DFT results

DFT (r2SCAN) predicts that FeAlN<sub>2</sub> [I-42d, no. 122] has a largest atomic moment of 3.35 μB, a magnetisation of 0.00 T and a lead of parallel spins over the best other order of -579 meV per magnetic atom.
DFT (r2SCAN) predicts that KNb<sub>4</sub>Si<sub>8</sub>N<sub>16</sub> [P-6m2, no. 187] has a largest atomic moment of 0.25 μB and a magnetisation of 0.00 T.
r²SCAN+rVV10 predicts that CsCu<sub>2</sub>Sb [C2/m, no. 12] (remark: the magnetic order is undecided) has a largest atomic moment of 0.03 μB, a magnetisation of 0.02 T and a size of the spin polarisation at Fermi level of 27 %.
DFT (r2SCAN) gives HfFeOs<sub>2</sub>Al<sub>2</sub> [P-3m1, no. 164] a largest atomic moment of 2.22 μB, a magnetisation of 0.00 T, a size of the spin polarisation at Fermi level of 0.00 % and a lead of parallel spins over the best other order of -18.5 meV per magnetic atom.
DFT (r2SCAN) gives La<sub>7</sub>O<sub>7</sub>(O<sub>2</sub>)<sub>4</sub> [Cm, no. 8] (remark: the magnetic order is undecided) a largest atomic moment of 0.35 μB, a magnetisation of 0.03 T and a lead of parallel spins over the best other order of 0.0 meV per magnetic atom.
r²SCAN+U gives LiMg7AlV6O15 [P1] a largest atomic moment of 2.17 μB, a magnetisation of 0.00 T and a lead of parallel spins over the best other order of -209 meV per magnetic atom.
DFT (r2SCAN) gives MoFe<sub>6</sub>Sb<sub>4</sub> [I4/mmm, no. 139] a largest atomic moment of 2.95 μB, a magnetisation of 0.95 T, a size of the spin polarisation at Fermi level of 13 % and a lead of parallel spins over the best other order of 13 meV per magnetic atom.
DFT (r2SCAN) predicts that Co2SeS3 [P212121] has a largest atomic moment of 1.12 μB and a lead of parallel spins over the best other order of 25.4 meV per magnetic atom.
DFT (r2SCAN) gives MnFe<sub>2</sub>Hg [P4/nmm, no. 129] a largest atomic moment of 3.77 μB, a magnetisation of 1.80 T, a size of the spin polarisation at Fermi level of 46 % and a lead of parallel spins over the best other order of 10 meV per magnetic atom.
r²SCAN+U predicts that CsLiNi<sub>12</sub>Sb<sub>2</sub>O<sub>18</sub> [C2/m, no. 12] has a largest atomic moment of 1.66 μB, a magnetisation of 0.00 T and a lead of parallel spins over the best other order of -63 meV per magnetic atom.
DFT (r2SCAN) gives Fe<sub>4</sub>BSb<sub>2</sub> [I4/mcm, no. 140] (remark: the magnetic order is undecided) a largest atomic moment of 2.51 μB, a magnetisation of 1.12 T, a size of the spin polarisation at Fermi level of 53 % and a lead of parallel spins over the best other order of 0.0 meV per magnetic atom.
r²SCAN+U predicts that Y<sub>2</sub>Be<sub>2</sub>MnSi<sub>2</sub>O<sub>10</sub> [P2<sub>1</sub>/c, no. 14] (remark: the magnetic order is undecided) has a largest atomic moment of 4.17 μB, a magnetisation of 0.00 T and a lead of parallel spins over the best other order of 0.0 meV per magnetic atom.
DFT (r2SCAN) predicts that NiRh<sub>3</sub>O<sub>8</sub> [P2, no. 3] has a largest atomic moment of 0.86 μB, a magnetisation of 0.29 T, a size of the spin polarisation at Fermi level of 88 % and a lead of parallel spins over the best other order of -22 meV per magnetic atom.
DFT (r2SCAN) gives SrRh [I4<sub>1</sub>/amd, no. 141] (remark: the magnetic order is undecided) a largest atomic moment of 0.31 μB, a magnetisation of 0.06 T, a size of the spin polarisation at Fermi level of 16 % and a lead of parallel spins over the best other order of 1 meV per magnetic atom.
Measurements on FeSi (phase not stated) find a saturation moment per atom of 0.1 μB (5 K, disordered alloy, per Fe atom, magnetisation measurements). DFT (r2SCAN) gives epsilon-iron monosilicide (remark: the magnetic order is undecided) a largest atomic moment of 1.50 μB, a magnetisation of 0.00 T, a size of the spin polarisation at Fermi level of 0.00 % and a lead of parallel spins over the best other order of -2.8 meV per magnetic atom.
r²SCAN+U predicts that ZnFe<sub>7</sub>Si<sub>4</sub>O<sub>16</sub> [P2<sub>1</sub>/c, no. 14] has a largest atomic moment of 3.48 μB, a magnetisation of 0.00 T and a lead of parallel spins over the best other order of -14 meV per magnetic atom.
DFT (r2SCAN) gives Sm<sub>2</sub>MnRhO<sub>6</sub> [P2<sub>1</sub>/c, no. 14] (remark: 4f moments left out) a largest atomic moment of 3.22 μB, a magnetisation of 0.00 T and a lead of parallel spins over the best other order of -14 meV per magnetic atom.
DFT (r2SCAN) gives Fe3AlB4 [Pmmm] a largest atomic moment of 2.14 μB, a magnetisation of 0.88 T, a size of the spin polarisation at Fermi level of 2 % and a lead of parallel spins over the best other order of 24 meV per magnetic atom.
DFT (r2SCAN) gives MnNi<sub>2</sub>In<sub>2</sub> [P-3m1, no. 164] a largest atomic moment of 3.92 μB, a magnetisation of 0.00 T, a size of the spin polarisation at Fermi level of 0.00 % and a lead of parallel spins over the best other order of -10 meV per magnetic atom.
r²SCAN+rVV10 predicts that CsNb<sub>3</sub>O<sub>6</sub> [Cm, no. 8] (remark: the magnetic order is undecided) has a largest atomic moment of 0.30 μB, a magnetisation of 0.13 T and a lead of parallel spins over the best other order of 0.0 meV per magnetic atom.
hybrid DFT (HSE06) predicts that MgNi<sub>2</sub>O<sub>3</sub> [Fm-3m, no. 225] (remark: the magnetic order is undecided) has a largest atomic moment of 1.70 μB, a magnetisation of 0.28 T and a lead of parallel spins over the best other order of -60 meV per magnetic atom.
r²SCAN+U gives Ba<sub>2</sub>LaFe<sub>2</sub>O<sub>6</sub>F [P4/nmm, no. 129] a largest atomic moment of 3.89 μB, a magnetisation of 0.00 T and a lead of parallel spins over the best other order of -274 meV per magnetic atom.
DFT (r2SCAN) gives Sc2Co3Ge [P63/mmc] a largest atomic moment of 1.64 μB, a magnetisation of 0.48 T, a size of the spin polarisation at Fermi level of 2 % and a lead of parallel spins over the best other order of 5 meV per magnetic atom.
DFT (r2SCAN) predicts that Hf26Fe [I23] (remark: the magnetic order is undecided) has a largest atomic moment of 0.06 μB, a magnetisation of 0.00 T, a size of the spin polarisation at Fermi level of 0.00 % and a lead of parallel spins over the best other order of 0.0 meV per magnetic atom.
r²SCAN+U predicts that Co<sub>8</sub>OsO<sub>4</sub>(SO<sub>4</sub>)<sub>7</sub> [Cmm2, no. 35] (remark: the magnetic order is undecided) has a largest atomic moment of 2.62 μB, a magnetisation of 0.21 T and a lead of parallel spins over the best other order of -3.3 meV per magnetic atom.
DFT-PBEsol gives MnIrTe<sub>4</sub> [P-3m1, no. 164] a largest atomic moment of 3.10 μB, a magnetisation of 0.00 T, a size of the spin polarisation at Fermi level of 0.00 % and a lead of parallel spins over the best other order of -4 meV per magnetic atom.
r²SCAN+U gives CuMnTeO<sub>6</sub> [C2, no. 5] (remark: the magnetic order is undecided) a largest atomic moment of 2.57 μB, a magnetisation of 0.24 T and a lead of parallel spins over the best other order of -17 meV per magnetic atom.
When GdBO3 (C2/c) is measured, the saturation moment per atom is 1.32 μB (powder, 2 K, magnetisation saturated in 9 T). DFT (r2SCAN) gives gadolinium borate (GdBO<sub>3</sub>) [Pnma, no. 62] (remark: the magnetic order is undecided) a largest atomic moment of 6.88 μB, a magnetisation of 0.00 T and a lead of parallel spins over the best other order of 0.0 meV per magnetic atom.
DFT (r2SCAN) predicts that FeSi<sub>64</sub> [P-43m, no. 215] has a largest atomic moment of 1.97 μB, a magnetisation of 0.00 T and a lead of parallel spins over the best other order of -3 meV per magnetic atom.
DFT (r2SCAN) predicts that TiMo<sub>3</sub>Co<sub>3</sub>NiSi<sub>4</sub> [Pm, no. 6] (remark: the magnetic order is undecided) has a largest atomic moment of 0.18 μB, a magnetisation of 0.03 T, a size of the spin polarisation at Fermi level of 5 % and a lead of parallel spins over the best other order of 0.0 meV per magnetic atom.
DFT (r2SCAN) gives HgMnTeO6 [Pna21] a largest atomic moment of 2.45 μB, a magnetisation of 0.00 T and a lead of parallel spins over the best other order of -3 meV per magnetic atom.
DFT (r2SCAN) predicts that Be<sub>2</sub>TiN<sub>2</sub> [P-3m1, no. 164] has a largest atomic moment of 0.57 μB, a magnetisation of 0.00 T, a size of the spin polarisation at Fermi level of 4 % and a lead of parallel spins over the best other order of -4.4 meV per magnetic atom.